Simulation summary

- Hf8Pd7BeSn8 in #216, element: Sn: r2SCAN, harmonic lowest optical phonon frequency ω_opt(Γ) in r2SCAN (< 0 if imaginary) 77 cm-1, ω_max(Γ) (r2SCAN, no LO-TO splitting) 393 cm-1, lowest cell-doubling phonon frequency (r2SCAN, negative if imaginary) 49 cm-1, r²SCAN minimum phonon frequency (negative if imaginary, otherwise set to 0) 0 cm-1, ω_max (r2SCAN) 393 cm-1, mean vibrational frequency from the r²SCAN functional 144 cm-1
- YP2O6F in #63: r²SCAN optical dielectric constant 2.60, minimum optical phonon frequency at q = 0 -21 cm-1, highest phonon frequency at Γ with the non-analytical term correction 1322 cm-1
- InI in Cmcm: r2SCANh formation enthalpy -0.6 eV per atom [measured: formation enthalpy -115.9 kJ/mol (orthorhombic, 298 K)]
- LiAgHgI4 in #16: r²SCAN mass density 5.17 g/cc, cohesion energy 2.06 eV per atom
- Na2LiAs in P63/mmc: r²SCAN formation enthalpy -0.6 eV per atom
- TiFeOsSi in P4/nmm, temperature: 300: Boltzmann equation in PET-OMat, on a structure that the potential relaxed and DFT didn't coherence (tunnelling) conductivity normalised to total κ_L at 300 K (BTE, MLIP force constants) 1 %, 4ph share of the total scattering rate of heat-carrying phonons at 300 K (phonon BTE with an ML potential) 4 %, mean free path above which phonons carry half of the heat at 300 K (Boltzmann transport, machine-learned potential) 23.8 nm
- NaVMoO6 in #11: r²SCAN formation enthalpy -2.3 eV per atom
- MgBeSbN3 in #4: HSE calculated band gap E_g 3.0 eV
- Tl2CuNbTe4 in C2: r2SCAN+rVV10 formation enthalpy -0.3 eV per atom
- CuAl in #221: a learned potential, harmonic, on a structure that the potential relaxed and DFT didn't frequency of the softest zone-centre optic mode with a machine-learning interatomic potential (negative when imaginary) 247 cm-1, MLIP highest zone-center phonon frequency without the non-analytical correction 247 cm-1, lowest cell-doubling zone-boundary phonon frequency (MLIP, imaginary modes shown as negative) -62 cm-1, imaginary soft-mode frequency from an ML potential (most negative value, 0 if none) -62 cm-1, maximum phonon frequency (machine-learning potential) 316 cm-1
- SrYIr4 in F-43m: r²SCAN formation enthalpy -0.6 eV per atom
- In2Si2O7 in C2/m: r2SCAN+rVV10 volume 12 Å3/atom [measured: volume 11.89 Å³/atom (300 K, diffraction)]
- CuInCl4 in #82: HSE calculated smallest direct band-gap energy E_g,dir 2.78 eV
- half-Heusler TiPdSb, compare: mixture: GGA-PBEsol PBEsol band gap 0.00 eV
- K2Au3 in #71: r2SCAN, from the Fermi surface mean intraband plasma frequency 4.21 eV
- NiMnF6 in R-3: r2SCAN+U compression modulus 40 GPa
- PbSnCl4 in P2/m: r2SCAN, of the electrons alone, at long wavelengths refractive index anisotropy (Δn) 0.332, RI 2.014
- PtAu3Al8 in #221: r²SCAN mass density 7.76 g/cc, signed distance to the hull of all other phases (positive above) 0 meV/atom, cohesion energy 4.34 eV per atom, total density of states (TDOS) at E_F 0.31 per eV per atom
- SrAuAl in P213: isotropic Eliashberg theory in r2SCAN r2SCAN-based critical temperature within the isotropic Migdal–Eliashberg formalism 0.0 K
- CuTh2Te6 in #6: derived from a sum over the Fermi surface (r2SCAN on LDA's structure, without spin-orbit coupling) maximum-to-median ratio of the three principal plasma frequencies 22.1
- Ca(N3)2 in #70: r2SCAN+rVV10 with independent particles and HSE06's gap, at 589 nm birefringence Δn at 589 nm for a photon energy below the direct gap 0.736, index of refraction at λ = 589 nm (if hν is below the direct bandgap) 2.00
- LiBa2Bi3 in #107, wavelength: 1064, thickness: 10: GGA-PBE C*_ab 14, flat-surface solar absorptance 46 %, T_vis (daylight, 10 nm thick film) 41 %, photon-energy span of the hyperbolic band 1.33 eV, ΔR between polarizations at 1064 nm 58 points
- HoPdPb in #189: r²SCAN formation enthalpy -0.8 eV per atom
- ScZr2O5Br in P21/m: HSE06+D3 (remark: without LO-TO splitting) highest optical phonon frequency at Γ 759 cm-1
- MnSn2F6 in #42: r2SCAN+rVV10 formation enthalpy -2.5 eV per atom
- ordered K0.5Na0.5AuH3 in #83: r²SCAN mass density 5.37 g/cc, signed distance to the hull of all other phases (positive above) 72 meV/atom, cohesion energy 2.42 eV per atom
- YAuSi in #187: r²SCAN mass density 8.36 g/cc, signed distance to the hull of all other phases (positive above) 8 meV/atom, cohesion energy 4.98 eV per atom, total density of states (TDOS) at E_F 0.49 per eV per atom
- MoH2 in #186: GGA-PBEsol constant-volume pressure rise per kelvin at 300 K from DFT-PBEsol 3.22 MPa/K, magnitude of the PBEsol mean coefficient of linear thermal expansion α_L at 300 K 5.3 10⁻⁶/K
- HfTiCu in #129, element: Cu: r2SCAN+rVV10 electric field gradient V_zz at the Cu site -4.74 10²¹ V/m², η_Q(Cu) 0.00, C_Q(⁶³Cu) 25.20 MHz, quadrupole resonance frequency ν_NQR of ⁶³Cu 12.60 MHz
- Ca3Zn2Ga2 in C2/m: r2SCAN+rVV10 formation enthalpy -0.4 eV per atom
- K3TlF4 in Pm-3m: r2SCAN, averaged at 300 K average hole effective mass 0.61 m₀
- WAl3 in #139: r²SCAN volume 15 Å3/atom